Simulation summary

Task: estimate the BEEF-vdW result for monoclinic SnPt2S2Se4 (Cm) (remark: doubtful: it relaxed to a cell whose proportions differ from the given one's by over 8%).
Answer: theoretical band gap 1.03 eV

Q: What does DFT (LDA) give for InAl3Sb2P2 (P3m1)?
A: The formation energy is -0.27 eV per atom.

Q: What does SOGGA give for monoclinic Hg3NBr3 (Pm)?
A: The hole mass (harmonic mean over directions) is 1.014 m_e, the shear modulus (Hill average) is 5.61 GPa, the Young's modulus (Hill average) is 15.84 GPa, the Poisson's ratio (Hill average) is 0.411 and the longitudinal speed of sound in a polycrystal is 2.192 km/s.

Q: What does optB88-vdW give for B2 NiAl (Pm-3m)?
A: The volume is 12.0 Å³ per atom.
Experimentally, NiAl (Pm-3m) has a volume of 11.96 Å³/atom (diffraction).

Q: What does MS1 give for half-Heusler TaFeSb (F-43m)?
A: The hole mass (harmonic mean over directions) is 0.913 m_e.

Q: What does DFT-r2SCAN give for rhombohedral Na2SiTeO6 (R3)?
A: The theoretical band gap is 4.12 eV.

Task: estimate the r²SCAN+rVV10 result for tetragonal LaHgAsO (P4/nmm).
Answer: hole mass (harmonic mean over directions) 0.294 m_e

Task: estimate the DFT-HSE06 result for tetragonal ZrSnO4 (I4_1md).
Answer: theoretical band gap 4.12 eV

Q: What does DFT-PBEsol give for tetragonal B2NP (I-42d) (uniaxially strained by -1% along [100])?
A: The lowest optical phonon at the zone centre (negative if imaginary) is 391.0 cm⁻¹, the mean lattice thermal conductivity at 300 K is 228.1 W/(m K), the lattice thermal conductivity across the c axis at 300 K is 236.6 W/(m K), the lattice thermal conductivity along the c axis at 300 K is 211.2 W/(m K) and the mean lattice thermal conductivity at 300 K with a single isotope of each element is 245.4 W/(m K).

Task: estimate the DFT-r2SCAN result for tetragonal NbTa3 (P4_2/mmc) (lattice fixed to that of NbW3).
Answer: density of states within about 0.2 eV of the Fermi level 1.011 states/eV per atom

Task: estimate the DFT-PBEsol result for monoclinic Lu2NbBiO8 (C2).
Answer: formation energy -2.62 eV per atom

Q: What does DFT-PBEsol give for orthorhombic Ag4CuNCl2 (Immm) (remark: without LO-TO splitting)?
A: The highest zone-center phonon is 810 cm⁻¹.